Computed values

## BiSbTe3, sheet, +1.5% biaxial strain in its plane
PBE+D3(BJ) results
ionization potential (IP): 5.16 eV

## AgGd2Ge2 (P4/mbm)
PET-OMat-S (machine-learned potential) results
formation energy from the elements: -0.71 eV atom⁻¹

## GaAlN2 (Cm), +2% equibiaxial strain in (010), other strain components zero
GGA-PBE results
electron effective mass: 0.22 m0

## Al4O5 (Cmcm)
GGA-PBEsol results
largest Al–ligand distance in the first coordination shell: 1.956 angstrom

## Ba6Cr2W3O18 (R-3m)
PBE+U results
average volume per atom: 14.0 Å³ per atom

## CrFeCl4 (Cm), (001) biaxial strain, ε = +1.2%
LDA results
average volume per atom: 19.4 Å³ per atom

## scandium niobate (ScNbO4) (P-4m2)
GGA-PBEsol results
remark: doubtful
electron effective mass: 0.60 m0

## titanium dioxide (TiO2) (Fm-3m), in the HfO2 lattice
GGA-PBE results
Voigt–Reuss–Hill shear modulus: 42.50 GPa
Young's modulus (Voigt–Reuss–Hill average): 115.5 GPa
C11: 416.0 GPa
C12: -4.39 GPa
C44: 0.41 GPa
experiment: unstrained TiO2 (rutile, P42/mnm): shear modulus 111.5 GPa (polycrystal, 298 K), Young's modulus 284.2 GPa (polycrystal, 298 K)

## c-boron nitride, (001) biaxial strain, ε = +1%
GFN1-xTB (tight binding) results
average volume per atom: 6.0 Å³ per atom
experiment: unstrained BN (F-43m): volume 5.91 Å³/atom (diffraction)

## WMo3 (C2/m), (010) biaxial strain, ε = -1%
r²SCAN results
a-axis lattice constant: 9.392 angstrom
b-axis length: 4.502 angstrom
c lattice constant: 6.257 angstrom
ρ_calc: 12.56 g/cm^3
average nearest-neighbor distance: 2.708 angstrom
shortest Mo–neighbor distance in the first coordination shell: 2.708 angstrom

## Sn2SSe (P4/mmm), on the lattice of Cd2SSe
PET-OMat-S (machine-learned potential) results
remark: without LO-TO splitting
highest optical phonon frequency at Γ: 145 1/cm

## In2NSb (Cm)
GGA-PBEsol results
shortest N–neighbor distance in the first coordination shell: 2.150 angstrom
largest N–ligand distance in the first coordination shell: 2.265 angstrom

## SrMn2Al2O7 (C2/c)
r²SCAN results
largest on-site spin moment: 3.710 μ_B

## InGa3P4 (Amm2)
PBEsol0 results
computed band gap: 2.34 eV

## Ge2VSbSe5 (P3m1)
rev-vdW-DF2 results
ρ_calc: 5.722 g/cm^3
average nearest-neighbor distance: 2.696 angstrom
a-axis lattice constant: 3.907 angstrom
c lattice constant: 15.65 angstrom
average distance from the Se site to its first coordination shell: 2.747 angstrom

## fluorite-type lutetium dihydride (Fm-3m), (111) biaxial strain, ε = +0.5%
CHGNet 0.3.0 (machine-learned potential) results
strain energy: 0.191 meV per atom
avg. in-plane stress (+ = tension): 0.541 GPa